First-principles data

According to HSE06, vacancy-ordered double perovskite TcCs$_{2}$Cl$_{6}$ (Fm-3m) has a theoretical band gap of 3.26 eV.
At the r2SCAN level, Sr$_{2}$GeO$_{4}$ (P2$_{1}$/c) shows a static relative permittivity of 12.2.
At the r2SCAN level, the (001) surface of Ti3Nb2Mo (C2/m) shows a surface energy σ of 2.17 J/m^2.
According to r2SCAN, Sc$_{2}$Si (Pnma) has a width of the energy window where the principal components of Re ε differ in sign of 0.00 eV, a C* of 2, a L* value of 75, a redness (a*) of -2, a b* value of -1 and a minimum plasma frequency over polarization directions of 1.25 eV.
At the HSE06 level, Li2ZnCl4 (Pnma) shows a theoretical minimum vertical gap between the valence and conduction bands of 6.27 eV.
According to HSE06, of the electrons alone, at long wavelengths, MgTeO$_{4}$ (P2$_{1}$/c) has an optical birefringence of 0.091 and an index of refraction (n) of 1.865.
At the r2SCAN level, Nb$_{5}$Ba$_{2}$O$_{9}$ (P4/mmm) shows a bulk modulus B of 194 GPa.
At the r2SCAN level, MnK$_{2}$F$_{6}$ (Fm-3m) shows a bulk modulus B of 24 GPa.
According to r2SCAN, Reuss's bound at 300 K, RhGdTe (F-43m) has a r2SCAN-calculated K$_{Reuss}$ at 300 K of 98.8 GPa.
According to r2SCAN, Ag$_{2}$SrGeS$_{4}$ (I222) has a calculated density of 4.62 g/cm³, an E$_{compound}$ − E$_{competing}$ phases of -25 meV/atom and a cohesive energy per atom of 3.78 eV/atom. Experiment gives Ag2SrGeS4 (tetragonal, I-42m) a density of 4.688 g/cm³ (calculated from X-ray cell).
At the HSE06 level, thortveitite (Sc$_{2}$Si$_{2}$O$_{7}$) (C2/m) shows a lattice thermal conductivity along the a axis at 300 K from the Boltzmann transport equation with HSE06 of 10.63 W/m-K, a bb component of the lattice thermal conductivity tensor at 300 K (BTE with HSE06 force constants) of 10.06 W/m-K, a component of the lattice thermal conductivity tensor along c at 300 K (DFT-HSE06, BTE) of 11.49 W/m-K, a phonon mean-free-path at a normalised accumulated thermal conductivity of 0.5 at 300 K (Peierls–Boltzmann equation, HSE06) of 54.9 nm, a mean lattice contribution to the thermal conductivity at 300 K with all elements monoisotopic (Boltzmann equation, HSE06) of 10.76 W/m-K and a relative weight of the four-phonon channel in the scattering of phonons that carry heat, from HSE06-based Boltzmann transport at 300 K of 11.5 %. Experimentally, it has a thermal conductivity of 9.3 W/(m K) (polycrystal, 295 K, steady-state thermoreflectance).
According to HSE06, PtTl$_{2}$Cl$_{6}$ (Fm-3m) has a theoretical band gap of 2.58 eV.